Calculated properties

We ran PBE on a (11-20)-oriented MgZnSSe surface (space group No. 156) (4.0 Å thick) and found that its VBM depth below vacuum is 6.37 eV.
When a 2D sheet of SiS₂ (space group No. 14) (layer count 3) is calculated with HSE06, the calculated min. direct gap is 4.317 eV.
We ran PET-OMat-S (machine-learned potential) on Ge₂Sb₂Te₅ (space group No. 8) and found that its formation energy from the elements is -0.08 eV per atom. As measured, Ge2Sb2Te5 (layered tetradymite-like, P-3m1) has a formation enthalpy of -96.16 kJ/mol (298 K, silver-saturated, extrapolated from 455-505 K, EMF of galvanic cells).
When gallium incorporated on the mercury sublattice (Ga_Hg) in CdHg₂Te₃ (space group No. 5) (substitution level 1/8) is calculated with rSCAN (remark: doubtful: it includes the strain energy of another functional's geometry), the substitution energy E_sub is 0.43 eV.
When Sb4S3Se3 (space group Pm) is calculated with PET-MAD-S 1.6+D3(BJ) (machine-learned potential), the Voigt–Reuss–Hill shear modulus is 14.07 GPa, the VRH Young's modulus is 35.17 GPa and the Poisson's ratio (Voigt–Reuss–Hill average) is 0.250.
We ran PBE on In₄Ga₂As₅Sb (space group No. 156) and found that its calculated gap between the highest occupied and lowest unoccupied levels is 0.000 eV.
We ran PBE on hcp Cu (space group No. 194) and found that its volume per atom is 11.9 Å^3/atom. As measured, Cu (Fm-3m) has a volume of 11.60 Å³/atom (diffraction).
When a (110)-oriented cubic BAs surface (10.1 Å thick) is calculated with PBE, the surface energy per unit area is 1.46 J/m².
We ran PBE+D3(BJ) on ordered ZnSe₀.₅Te₀.₅ (space group No. 3) and found that its harmonic mean of the directional hole effective masses is 0.126 m_e.
When a (11-20)-oriented ordered Mg₀.₄Zn₀.₆S surface (space group No. 160) (5.8 Å thick) is calculated with WC, the calculated band-gap energy is 3.10 eV.
We ran r2SCAN+rVV10 on cadmium incorporated on the indium sublattice (Cd_In) in InGa₃Se₃S (space group No. 156) (ε_biaxial = +2%, strain plane (0001) in the ordered-cell basis, doping level 1/4) (remark: doubtful) and found that its total magnetization of the cell is 0.000 Bohr magnetons and its maximum atom-resolved spin moment is 0.000 Bohr magnetons.
We ran PBEsol on a slab model of the (001) surface of Co₃Pd₂ (around 8 Å thick, {210} surface in the parent cubic setting, substitutional Cu on the outermost Pd sites) and found that its mean nearest-neighbour distance is 2.397 Å, its vertical height h between the lowest and highest atoms is 6.926 Å and its substituent–host NN distance in the slab is 2.370 Å.
When a (001)-oriented anatase-type ZrO₂ surface (10.7 Å thick) is calculated with SCAN, the conduction band minimum below the vacuum level is 2.50 eV. When ZrO2 (phase not stated) is measured, the electron affinity is 2.5 eV.
When a (001)-oriented Sr₂CuO₃ surface (space group No. 71) (6.4 Å thick) is calculated with r2SCAN (remark: doubtful), the density of states within about 0.2 eV of the Fermi energy is 0.115 states/eV per atom.
When a (110)-oriented B2 ScCu surface (space group No. 221) (13.8 Å thick) is calculated with SevenNet-l3i5 (machine-learned potential), the surface energy per unit area is 0.91 J/m².
When the neutral silicon vacancy (V_Si) (site 3 of 5) in SnSi₅C₆ (space group No. 156) (calculated in a cell of 48 atoms) is calculated with HSE06, the calculated gap between the highest occupied and lowest unoccupied levels is 0.051 eV, the total magnetization of the cell is 0.002 Bohr magnetons and the maximum atom-resolved spin moment is 0.177 Bohr magnetons.
We ran LDA on phosphorus incorporated on the sulfur sublattice (P_S) (next to 3 W) in WVS₄ (space group No. 187) (doped with 25% phosphorus) and found that its density of states within about 0.4 eV of the Fermi energy is 0.670 states/eV per atom, its spin polarization near the Fermi level is -5.82 %, its total magnetization of the cell is 0.589 Bohr magnetons and its maximum atom-resolved spin moment is 0.614 Bohr magnetons.
When a (100)-oriented FeTeS surface (space group No. 31) (7.2 Å thick) is calculated with PBEsol (remark: doubtful), the surface energy per unit area is 1.13 J/m².
When aluminum incorporated on the zinc sublattice (Al_Zn) (site 3 of 3) in CdZnSSe (space group No. 156) (substitution level 1/9) is calculated with MACE-MPA-0 (machine-learned potential), the substitution energy E_sub is -0.05 eV.
We ran PBEsol on the (11-20) surface of NbCrAlC (space group P-6m2) (4.5 Å film) and found that its workfunction is 3.84 eV.
We ran LDA on Ti₂CN (space group No. 65) and found that its density of states within about 0.4 eV of the Fermi energy is 0.309 states/eV per atom.
When the (110) surface of TiCoCuAl (space group P4mm) (7.9 Å film) is calculated with r2SCAN+rVV10, the workfunction is 4.38 eV.
We ran PBE on ordered PbTe₀.₇₅Se₀.₂₅ (space group No. 221) and found that its formation energy from the elements is -0.43 eV per atom.
We ran HSE06 on a 2D sheet of HfZr₂SeS₅ and found that its calculated band-gap energy is 1.77 eV.